Computed values

CuGa₃As₂Te₂ (P-4m2, no. 115) by revTPSS => theoretical gap between the highest occupied and lowest unoccupied levels 0.131 eV
Pa3P4 (I-43d), As substituting for P, 1 in 16 by OFR2 => N(E) within ~0.4 eV of EF 1.423 states/eV per atom
ordered Zr₂Ge₀.₅Si₀.₅(101) (P4/mcc, no. 124), 8.3 Å film by DFT (r2SCAN) => theoretical band-gap energy 0.00 eV
TaFeB(10-10) (P-62m, no. 189), 20.5 Å film by vdW-DF-cx (remark: doubtful: it includes the strain energy of another functional's geometry) => surface formation energy 4.31 J/m^2
Ti₄Cu₃O₁₂ (Im-3, no. 204), Oᵢ⁰, 38-atom cell by DFT (r2SCAN) => N(E) within ~0.4 eV of EF 0.302 states/eV per atom
Co3Al4 (R-3m), (10-11) surface, 6.8 Å film by DFT (r2SCAN) => N(E) within ~0.2 eV of EF 0.435 states/eV per atom, spin polarization near the Fermi level -43.33 %, largest single-site spin moment (m_max) 1.415 μB
Ba₂ScO₄(001) (I4/mmm, no. 139), 13.2 Å film by AM05 (remark: doubtful) => work function φ 3.57 eV
La₃Rh₂Ga₃ (P-62m, no. 189) by DFT (r2SCAN) (remark: doubtful: this method may have relaxed the cell to another structure than the given one) => N(E) within ~0.4 eV of EF 0.817 states/eV per atom, max. Γ phonon freq. (computed cell) 199.7 cm-1
MgCdZnSe₃(11-20) (P3m1, no. 156), 8.3 Å film by DFT (PBEsol) => E_vac − E_CBM 3.98 eV
AuCoF₆ (P-1, no. 2), 2D sheet, 2 layers by hybrid DFT (HSE06) => E_vac − E_CBM 6.93 eV
CaCuBi₂ (P4/nmm, no. 129), Sn_Bi (8-fold site), 1 in 16 by DFT (PBEsol) => N(E) within ~0.4 eV of EF 0.445 states/eV per atom
NiSn₆Bi (C2/m, no. 12) by DFT (r2SCAN) => mean atomic volume 28.9 A^3/atom
Hf₄TiS₄Se₆ (P3m1, no. 156), V_Se⁰ (site 2 of 6), 45-atom cell, from the pure elements by PET-OMat-S+D3(BJ) (machine-learned potential) => defect formation energy 3.26 eV
RuAl₈ (I4/mmm, no. 139) by DFT (r2SCAN) => ΔEf -0.18 eV per atom
VH₄O₂ICl (Cm, no. 8) by DFT (r2SCAN) (remark: not the ground state; doubtful: the cell and its end members may not have kept one structure) => energy relative to the composition-weighted average of VH₄O₂Cl₂ and VH₄O₂I₂ in their C2/m forms 16.72 meV atom⁻¹
CrAs2 (Cmc21), (100) surface, 9.1 Å film by PBEsol+DMFT => long-time d-shell moment in the paramagnet (maximum over sites) 3.958 μB, largest instantaneous d-electron local moment 4.100 μB
Te₄O₉ (R-3, no. 148), I_Te (6-fold site), 1 in 8 by r²SCAN+D3(BJ) => unit-cell parameter a 9.411 angstrom, c 14.47 angstrom, average of the 6 shortest interatomic distances from the doping site 2.000 angstrom, relative change in mean atomic volume 1.962 %
NbNi₂, (001) slab, about 11 Å thick (on the ordered crystal's own axes) by EV93 => work function φ 4.03 eV
Cd₂Hg₂STe₃ (Pmm2, no. 25), V_Te⁰ (site 2 of 3), 32-atom cell by r²SCAN0 => theoretical largest Eg near the Fermi energy 2.159 eV, theoretical gap between the highest occupied and lowest unoccupied levels 2.159 eV
Fe₄Al₃, (001) slab, about 10 Å thick ({100} on the underlying cubic axes) by PBEsol+DMFT => long-time d-shell moment in the paramagnet (maximum over sites) 1.356 μB, largest instantaneous d-electron local moment 2.109 μB, mass enhancement factor 3.179
WMoO6 (Pm), N substituting for O (site 1 of 6), 1 in 24 by r²SCAN+rVV10 => unit-cell parameter a 3.865 angstrom, lattice parameter b 3.725 angstrom, c 7.068 angstrom, average of the 2 shortest interatomic distances from the doping site 1.979 angstrom, relative change in mean atomic volume 0.772 %
W4Ir4MnCo7 (Pm), middle pair by r²SCAN+rVV10 (remark: doubtful: it includes the strain energy of another functional's geometry) => pair interaction energy E_int (negative values indicate attraction) 0.108 eV
rutile GeO₂ (P4₂/mnm, no. 136), Li_Ge, 1 in 8 by LDA+U (remark: doubtful: the moment doesn't fit the electron count, so bands are partly filled on this k-mesh) => total magnetization of the cell 1.966 μB, largest single-site spin moment (m_max) 0.257 μB
La₃V₂N₆ (I4/mmm, no. 139) by hybrid DFT (HSE06) => N(E) within ~0.4 eV of EF 0.158 states/eV per atom
HfNb₅C₄ (P-1, no. 2) by r²SCAN-L => N(E) within ~0.4 eV of EF 0.444 states/eV per atom
Cs₂La₂SSe₃ (P3m1, no. 156) by DFT (PBEsol) => ΔEf -1.82 eV per atom
Ni3Se4O10Cl2 (C2/m), Bi substituting for Se, 1 in 8 by HSE03 (remark: not the ground state) => theoretical largest Eg near the Fermi energy 1.466 eV, theoretical gap between the highest occupied and lowest unoccupied levels 0.755 eV, total magnetization of the cell 11 μB, largest single-site spin moment (m_max) 1.741 μB
Ca₅AuZn₄ (P4/mmm, no. 123), V_Ca⁰ (site 2 of 3), 40-atom cell, from the pure elements by DFT (PBEsol) (remark: doubtful) => defect formation energy 1.60 eV
Pb₂Sn₂S₃Te (Pmm2, no. 25) by DFT (r2SCAN) => mean atomic volume 28.1 A^3/atom
Nb₅Ga₄ (P6₃/mcm, no. 193), In_Ga (9-fold site), 1 in 16 by MS0 => N(E) within ~0.4 eV of EF 0.470 states/eV per atom
ordered Ga₀.₄Al₀.₆N (Imm2, no. 44) by DD-RSH-CAM => theoretical band-gap energy 5.13 eV [experiment: Ga0.4Al0.6N (alloy, wurtzite, P63mc): band gap 4.72 eV (film, 295 K, optical transmission)]
Sc₄As₃Te (P6₃/mmc, no. 194), Ni_As (site 1 of 2), 1 in 18 by MACE-MPA-0 (machine-learned potential) => energy of substitution 3.21 eV